Simulation summary

With PET-OMat-S (machine-learned potential), we obtain for LaAgSe2 (P2/m, no. 10) a B0 of 41 GPa. Calculations on LiCuS (F-43m, no. 216) with DFT-PBEsol yield a B0 of 77 GPa. Calculations on Hf2CoPtGe2 (P3m1, no. 156) with DFT-PBEsol yield a B0 of 168 GPa. Calculations on La3Al4Ge2 (P-62m) with SevenNet-l3i5 (machine-learned potential) yield a B0 of 61 GPa. With DFT-PBEsol, we obtain for BaNbNiAs2 (I-4m2, no. 119) a B0 of 75 GPa. Calculations on W2RuPt (P4/mmm) with DFT-r2SCAN yield a B0 of 329 GPa. Calculations on AgHg2InSe3S (Cm, no. 8) with DFT-PBEsol yield a B0 of 46 GPa. With DFT-PBEsol, we obtain for Al2BiSbO8 (Cmmm) a B0 of 199 GPa. Calculations on BaZn2Al2 (P4/mmm) with MACE-MPA-0 (machine-learned potential) yield a B0 of 48 GPa. With MACE-MPA-0 (machine-learned potential), we obtain for Zn2ZrO4 (C2/m, no. 12) a B0 of 130 GPa. Calculations on LaNbS4 (C2/c, no. 15) with MACE-MPA-0 (machine-learned potential) yield a B0 of 57 GPa. With PET-MAD-S 1.6 (machine-learned potential), we obtain for Au4Se4Br3F (P1, no. 1) a B0 of 14 GPa. With DFT-PBEsol, we obtain for ordered Ba0.5Ca0.5ZnGe (Imm2, no. 44) a B0 of 50 GPa. Calculations on MgYAu4 (F-43m, no. 216) with DFT-PBEsol yield a B0 of 123 GPa. Calculations on PbHg2ZnS4 (I-42m) with PET-OMAD-S (machine-learned potential) yield a B0 of 53 GPa. With PET-MAD-S 1.6 (machine-learned potential), we obtain for ordered HgS0.625Te0.375 (P3m1, no. 156) a B0 of 46 GPa. Calculations on Zr3WSi2 (Fmm2, no. 42) with PET-OMAD-S (machine-learned potential) yield a B0 of 145 GPa. Calculations on Ti2LiSb3 (P-4m2, no. 115) with DFT-PBEsol yield a B0 of 86 GPa. Calculations on Sn2PbSi5 (Cmm2, no. 35) with DFT-PBEsol yield a B0 of 64 GPa. With DFT (LDA), we obtain for CsRbHgGeSe4 (I222, no. 23) a B0 of 27 GPa. With DFT (LDA), we obtain for Sn2GeSe3 (P3m1, no. 156) a B0 of 50 GPa. With DFT-PBEsol, we obtain for GaAl2NP2 (Imm2, no. 44) a B0 of 105 GPa. With rVV10, we obtain for TiSnPtSe6 (Cm, no. 8) a B0 of 39 GPa. Calculations on BaPdGa (P-6m2, no. 187) with DFT-HSE06 yield a B0 of 44 GPa. Calculations on ordered Si0.5Ge0.25Sn0.25 (P-4m2, no. 115) with PET-OMAD-S (machine-learned potential) yield a B0 of 66 GPa. Calculations on CsMgH2F (P4/mmm) with DFT-PBEsol yield a B0 of 44 GPa. Calculations on ordered Mg0.5Cd0.5MoN2 (P-3m1, no. 164) with PET-OMat-S (machine-learned potential) yield a B0 of 218 GPa. With DFT-PBEsol, we obtain for Hf2AlN (R-3m, no. 166) a B0 of 158 GPa. Calculations on Mg2RhAl3 (P63/mmc) with DFT-PBEsol yield a B0 of 96 GPa. With rigid-ion Morse (force field), we obtain for LiNbO3-type MgTiO3 a B0 of 195 GPa. Experiment gives MgTiO3 (R-3) a bulk modulus of 161 GPa (single crystal, high-pressure single-crystal X-ray diffraction). With DFT-PBEsol, we obtain for La2AgMg (Amm2, no. 38) a B0 of 37 GPa. Calculations on Au2PtIn (I4/mmm, no. 139) with PET-MAD-S 1.6 (machine-learned potential) yield a B0 of 128 GPa.